According to PET-MAD-S 1.6 (machine-learned potential), K2AsF5 (space group I4mm, no. 107) (remark: without LO-TO splitting) has a highest-frequency Γ mode without LO–TO splitting of 615 cm^-1.

According to PBEsol, SrHOI (space group P6_3mc, no. 186) (-1% equibiaxial strain in (0001)) has a lowest zone-center optical phonon frequency (negative if imaginary) of 27.21 cm^-1, a ⟨ε∞⟩ of 3.657, a long-wavelength refractive index n∞ averaged over polarisation directions of 1.912 and an optical birefringence (extraordinary minus ordinary) of -0.020.

At the PBEsol level, Zn3SeTe2 (space group P63mc) (remark: doubtful) shows a ⟨ε∞⟩ of 8.512, a directionally averaged lattice thermal conductivity κL at 300 K of 9.003 W m-1 K-1, a 300 K lattice thermal conductivity (LTC) transverse to the c axis of 9.884 W m-1 K-1, a phonon thermal conductivity along the c-axis at 300 K of 7.239 W m-1 K-1, a mean phonon thermal conductivity κph at 300 K, excluding phonon-isotope scattering of 9.322 W m-1 K-1 and a long-wavelength refractive index n∞ averaged over polarisation directions of 2.918.

According to HSE06, RbLiS (space group P4/nmm, no. 129) has a calculated E_gap of 3.8 eV.

At the MS-PBEl level, BaMgAl3 (space group I-4m2, no. 119) (uniaxially strained by +1% along [100]) shows an average DOS within approximately ±0.2 eV of the Fermi level of 0.340 states/eV per atom, a strain energy of 0.540 meV per atom and a σ (uniaxial, tension positive) of 0.699 GPa.

According to r²SCAN, Ti3Mo3Ge2Si (space group P-62m) (-2% uniaxial strain along [0001]) has a lowest zone-center optical phonon frequency (negative if imaginary) of 128.3 cm^-1.

At the PBEsol level, α′-Ag3In (space group Pm-3m) shows a V/N of 18 Å^3/atom. Measurements on Ag3In (Pm-3m) find a volume of 17.79 Å³/atom (diffraction).

At the r²SCAN level, Pt2LiB (space group P-3m1, no. 164) shows an average DOS within approximately ±0.2 eV of the Fermi level of 0.228 states/eV per atom, a mean Fermi speed of 6.530 10⁵ m/s, a direction-averaged ωp of 4.916 eV, a Drude plasma frequency for light polarized in the basal plane of 5.393 eV, an intraband plasma frequency ωp (E ∥ c) of 3.785 eV and a ρ × λ (directional average) of 17.04 10⁻¹⁶ Ω m².